Within MS-PBEl, hexagonal Rh2Ir3La (space group No. 191) is found to have an average volume per atom of 17.3 Å³/atom.
triclinic Ga2ZnSTe3 (space group No. 1) was studied in r2SCAN meta-GGA, where its average volume per atom equals 28.3 Å³/atom.
Within r²SCAN+D3(BJ), cubic CaGeO3 perovskite is found to have an average volume per atom of 10.3 Å³/atom. In the lab, CaGeO3 (Pnma) shows a volume of 10.32 Å³/atom (diffraction).
orthorhombic ordered Ga0.25Al0.75P0.75Sb0.25 (space group No. 38) was studied in MACE-MPA-0 (machine-learned potential), where its average volume per atom equals 22.7 Å³/atom.
BaCaSn2Te4 (space group P2/m) was studied in r2SCAN meta-GGA, where its average volume per atom equals 35.7 Å³/atom.
Within r2SCAN meta-GGA, tetragonal CrSrO4 (space group No. 141) is found to have an average volume per atom of 15.6 Å³/atom. Measurements on CrSrO4 (P21/c) find a volume of 14.26 Å³/atom (diffraction).
Within PET-MAD-S 1.6 (machine-learned potential), LiPF6 (space group Fm-3m) is found to have an average volume per atom of 12.0 Å³/atom.
HfAlC2 (space group P4/mmm) (+1.2% uniaxial strain along [001]) was studied in GGA-PBEsol, where its average volume per atom equals 11.3 Å³/atom.
Within GGA-PBEsol, cubic PdRhV6 (space group No. 200) is found to have an average volume per atom of 13.3 Å³/atom.
TiAgCu4 (space group F-43m) was studied in r²SCAN-L, where its average volume per atom equals 13.4 Å³/atom.
Within r²SCAN+rVV10, monoclinic SnCaBr4 (space group No. 12) is found to have an average volume per atom of 33.0 Å³/atom.
Within HSE06 hybrid DFT, cubic BiNa3S4 (space group No. 217) is found to have an average volume per atom of 23.8 Å³/atom.
Within MS1, BaGeN2 (space group P4/nmm) is found to have an average volume per atom of 15.6 Å³/atom.
Within GGA-PBEsol, trigonal Al3P2Sb (space group No. 156) is found to have an average volume per atom of 23.2 Å³/atom.
tetragonal PdIrZr6 (space group No. 139) was studied in PET-OMat-S (machine-learned potential), where its average volume per atom equals 20.6 Å³/atom.
MnFe2Ni (space group I4/mmm) (-1% biaxial strain in the (001) plane) was studied in r2SCAN meta-GGA (remark: doubtful: it relaxed to a cell whose proportions differ from the given one's by over 8%), where its average volume per atom equals 12.0 Å³/atom.
monoclinic Ca4PAsI2 (space group No. 10) was studied in HISS+SOC, where its average volume per atom equals 30.6 Å³/atom.
Within BEEF-vdW, tetragonal GaPt2Sc (space group No. 119) is found to have an average volume per atom of 16.6 Å³/atom.
Pd3Zn (space group Pm-3m) was studied in GGA-PBEsol, where its average volume per atom equals 14.2 Å³/atom.
rhombohedral ordered Mg0.5Cd0.25Zn0.25O (space group No. 166) (at 10 GPa) was studied in DFT-LDA, where its average volume per atom equals 9.5 Å³/atom.
rhombohedral SrCAs2 (space group No. 166) was studied in PET-OMAD-S (machine-learned potential), where its average volume per atom equals 33.3 Å³/atom.
Within MACE-MPA-0 (machine-learned potential), monoclinic ZrMg2S3O (space group No. 8) is found to have an average volume per atom of 21.4 Å³/atom.
hexagonal Ga3Co2Ti3 (space group No. 189) was studied in r2SCAN meta-GGA, where its average volume per atom equals 14.2 Å³/atom.
Within HSE12, rhombohedral Al4InN3As2 (space group No. 160) is found to have an average volume per atom of 15.7 Å³/atom.
Ag5InO4 (space group P2/m) was studied in SevenNet-l3i5 (machine-learned potential) (remark: doubtful: it relaxed to a cell whose proportions differ from the given one's by over 8%), where its average volume per atom equals 14.7 Å³/atom.
orthorhombic Sn2PbTe3 (space group No. 71) was studied in r2SCAN meta-GGA, where its average volume per atom equals 33.2 Å³/atom.
cinnabar (HgS) (+1.5% uniaxial strain along [0001]) was studied in PET-OMAD-S+D3(BJ) (machine-learned potential), where its average volume per atom equals 21.6 Å³/atom. Experiment gives unstrained HgS (P3221) a volume of 23.55 Å³/atom (diffraction).
Within DFT-LDA, monoclinic VMg5O6 (space group No. 12) is found to have an average volume per atom of 9.2 Å³/atom.
Within r2SCAN meta-GGA, ZnSiN2 (space group I-42d) (+2% biaxial strain in the (110) plane) is found to have an average volume per atom of 10.5 Å³/atom.
Within r2SCAN meta-GGA, monoclinic ordered Mg0.5Zn0.5Hf0.5Ti0.5N2 (space group No. 10) is found to have an average volume per atom of 10.5 Å³/atom.
Within PBEsol+D3(BJ), rhombohedral Zn2Be2MgTe5 (space group No. 160) is found to have an average volume per atom of 25.6 Å³/atom.
Within SevenNet-l3i5 (machine-learned potential), orthorhombic NbTi3C3N (space group No. 38) is found to have an average volume per atom of 10.4 Å³/atom.